Calculated properties

crystal; symmetry; case; theory; result; measured
In2GaP3; I-4m2, no. 119; -3% biaxial strain in the (001) plane; SevenNet-0 (machine-learned potential); cell volume per atom 24 Å³ per atom; -
In7Te10; R32; -; GGA-PBE; computed minimum vertical band gap 0.996 eV; -
WVO4; Cmmm; -; GGA-PBEsol; longest V bond length in the first coordination shell 1.953 Å; -
SnGe2O6; C222, no. 21; -; GGA-PBE; formation energy from the elements -1.5 eV atom⁻¹; -
BaMnO3; P63cm; -; GGA-PBE; highest spin moment of any atom 2.658 Bohr magnetons; ordered moment = 1.31 μB (for Mn, at 1.7 K, by neutron diffraction, on a powder)
tritungsten carbide; Pnma, no. 62; -; LAK; electronic DOS in a window of about ±0.4 eV centered on the Fermi energy 0.371 states/eV per atom; -
Si2GeN4; P2_1/m, no. 11; +3.6% shear strain between [100] and [010]; HSE06@PBE; computed minimum vertical band gap 5.118 eV; -
YTaO4; P-4m2; -; GGA-PBE; computed bandgap 2.4 eV; YTaO4 (phase not stated): optical gap = 5.0 eV (luminescence excitation spectrum)